Calculated properties

crystal	symmetry	functional	result	lab value
PbFeO4B	#62	r2SCAN	heat of formation -1.91 eV per atom	-
titanium(III) oxychloride (TiOCl)	#59	rVV10	magnetization M 0.00 Bohr magnetons per atom	-
Magnéli phase V5O9	#2	HSEsol	calculated Eg (direct) 1.37 eV	band gap = 0.2 eV
calcite-type iron carbonate	-	PBE0	average volume per atom 9.8 Å3/atom	volume = 9.76 Å³/atom (diffraction)